Calculated properties

At the MACE-MPA-0 (machine-learned potential) level, rhombohedral ordered LiTa0.5Nb0.5O3 (R-3, #148) ([11-20], [1-100] shear strain component = +1.12%) shows an energy relative to the unstrained cell of 0.452 meV/atom and a shear stress of 1.177 GPa.
At the PBE level, TiPdGe2 (Pmn21) shows a density of states within about 0.2 eV of the Fermi level of 0.392 states/eV per atom.
According to PBE, hexagonal Y2Ni12P7 (P-6, #174) has a volume of 12.4 Å³ per atom.
At the PBE+U level, orthorhombic CsCoAlF6 (Imma, #74) shows a formation energy of -3.26 eV per atom.
At the GFN1-xTB (tight binding) level, 3R-MoSe2 (R3m) (+1% biaxial strain in the (0001) plane) (remark: doubtful: it relaxed to a cell whose proportions differ from the given one's by over 8%) shows an energy relative to the unstrained cell of 1.955 meV/atom and a mean in-plane stress, positive in tension of 1.517 GPa.
According to SevenNet-0 (machine-learned potential), orthorhombic ordered Na0.75Rb0.25F (Imma, #74) (50% unlike-species pairs, Imma ordering) has a volume of 16.5 Å³ per atom.
At the r2SCAN level, monoclinic ordered Zr0.25Ti0.75O2 (P2/m, #10) (-1% biaxial strain parallel to (010)) shows a longest distance from O to its first shell of neighbours of 2.100 Å and a strain normal to the (010) plane of 0.704 %.
According to MACE-MPA-0 (machine-learned potential), HfMn4Al8 (I4/mmm) (+0.75% shear strain between [110] and [001]) has an energy relative to the unstrained cell of 0.165 meV/atom and a shear stress of 0.495 GPa.
At the PBE level, orthorhombic ordered W0.75Mo0.25O3 (Pmmm, #47) (uniaxial [100] strain of +0.5%) shows a lattice constant a of 3.843 Å, a lattice constant b of 5.406 Å, a lattice constant c of 10.81 Å, a density of 6.206 g/cm³, a mean distance to the nearest neighbour of 1.913 Å and a shortest distance from O to its first shell of neighbours of 1.906 Å.
At the HSE06@PBE level, monoclinic Zr3SiO8 (P2/m, #10) shows a calculated band gap of 4.65 eV.
According to LAK, cubic Ti3Cu (Pm-3n, #223) (cell parameters taken from Ti3Au) (remark: doubtful: the average over energy may be far from the value at the Fermi level itself, and can even change the other way) has a density of states within about 0.2 eV of the Fermi level of 1.246 states/eV per atom.
According to revPBE+D3, a two-dimensional structure of CaCdCl4 (uniaxial strain of +1.5% in the sheet plane, transverse to the shortest primitive vector) has a calculated band gap of 4.12 eV.
At the PBE level, cubic SrVO3 (Pm-3m) shows a density of 5.387 g/cm³, a mean distance to the nearest neighbour of 2.090 Å, a lattice constant a of 3.860 Å and a mean distance from the V site to its 6 nearest neighbours of 1.930 Å. In the lab, it shows a = 3.841 Å (perovskite, powder diffraction).
At the SCAN level, cubic AgTe (F-43m, #216) (remark: doubtful: it includes the strain energy of another functional's geometry) shows an energy relative to the Pnma structure of 136.9 meV/atom.
According to r2SCAN, orthorhombic ordered Hf0.8Zr0.2N (Immm, #71) has a volume of 11.6 Å³ per atom.
According to PBEsol, Y3Ni13B2 (P6/mmm) (+0.5% biaxial strain in the (0001) plane) has a volume of 12.4 Å³ per atom.
According to PBE, trigonal ordered Al0.25Ga0.75N (P3m1, #156) (uniaxial [11-20] strain of -2.25%) has a calculated band gap of 2.38 eV. In experiments on Al0.25Ga0.75N (alloy), the optical gap is 4.2 eV (film, nanostructure, 10 K, approximate absorption edge, waveguide layer in GaN quantum dot heterostructure, photoluminescence excitation).
At the r2SCAN level, cubic BaTiO3 (Pm-3m, #221) shows an electron effective mass of 0.61 electron masses. Experiment gives BaTiO3 (phase not stated) an electron mass of 10 m_e (smallest effective mass, slightly oxygen-deficient).
According to PBEsol, monoclinic ordered AlP0.75As0.25 (Pm, #6) (+1.5% biaxial strain parallel to (100)) has an electron effective mass of 0.33 electron masses.
At the PBE+D3(BJ) level, InGaS2 (P3m1) (remark: without LO-TO splitting) shows a highest zone-center phonon of 323 cm⁻¹.
According to PBEsol, NbCrCSi (Pmm2) has a density of states within about 0.2 eV of the Fermi level of 0.652 states/eV per atom and a mean Fermi velocity of 2.390 10⁵ m/s.
According to r2SCAN, Ca2TiSnO6 (P4mm) (on the lattice of Pb2TiSnO6) (remark: doubtful) has a hole mass (harmonic mean over directions) of 1.623 m_e.
According to SevenNet-l3i5 (machine-learned potential), CuAlTe2 (I-42d) (+1.2% uniaxial strain along [110]) has a volume of 28.1 Å³ per atom.
According to PBEsol, orthorhombic Ca2In (Pnma, #62) (-1% biaxial strain parallel to (001)) has a longest distance from Ca to its first shell of neighbours of 3.842 Å and a strain normal to the (001) plane of 0.598 %.
According to PBEsol, tetragonal Tl2FBr (P4/mmm, #123) has a hole mass (harmonic mean over directions) of 0.297 m_e, a shear modulus (Hill average) of 7.42 GPa, a Young's modulus (Hill average) of 20.16 GPa, an elastic constant C11 of 34.11 GPa and an elastic constant C12 of 26.29 GPa.
According to SCAN, a two-dimensional structure of ordered PbS0.5Se0.25Te0.25 (remark: doubtful) has an ionization energy of 4.42 eV.
According to optB88-vdW, orthorhombic PdSe2 (Pbca, #61) has a density of states within about 0.4 eV of the Fermi level of 0.573 states/eV per atom.
According to MACE-MPA-0 (machine-learned potential), orthorhombic TiSi (Cmmm, #65) (ε = -3.6% along [001], all other strain components zero) has a lowest optical phonon at the zone centre (negative if imaginary) of 174.3 cm⁻¹.
According to PBE+U, NaAuO2 (C2/m) has a calculated band gap of 1.15 eV.
According to PBE0@PBE, GaAs (-3% biaxial strain parallel to (001)) has a calculated smallest direct gap of 1.594 eV. Experimentally, unstrained GaAs (zincblende, F-43m) has a band gap of 1.42 eV (300 K, spectroscopic ellipsometry).
According to PBE, Ge2ZrTiO6 (I4mm) (remark: doubtful: it includes the strain energy of another functional's geometry) has a formation energy of -2.20 eV per atom.
According to PBEsol, monoclinic In2AlAs3 (Pm, #6) (uniaxial [100] strain of -1.2%) has a calculated smallest direct gap of 0.273 eV.